Simulation summary

Experiment gives unstrained Fe0.5Ni0.5 (alloy, Fm-3m) an ordered moment of 2.54 μB (single crystal, for Fe, 300 K, disordered, neutron scattering). Within GGA-PBEsol, NiFe in R-3m (+1.5% biaxial strain in the (0001) plane) is found to have a density of states within about 0.2 eV of the Fermi level of 0.918 states/eV per atom, a mean Fermi velocity of 3.391 10⁵ m/s, a spin polarisation near the Fermi level of -56.10 %, a largest spin moment on one atom of 2.466 μB and a mean in-plane stress, positive in tension of 5.777 GPa.
When unstrained AgO4I (I41/a) is measured, the volume is 14.51 Å³/atom (diffraction). Within PBE+D3, AgO₄I in I4̄2m (biaxially strained by +1.6% in the (001) plane) is found to have a volume of 17.0 Å³/atom.
CuWO₃ in Pm3̄m was studied in GGA-PBE, where its formation energy equals -1.32 eV/atom.
As measured, unstrained Te (P3121) has a band gap of 0.34 eV (bulk). Within r²SCAN, trigonal Te in P3₁21 (biaxially strained by +1% in the (0001) plane) is found to have a calculated smallest direct gap of 0.631 eV.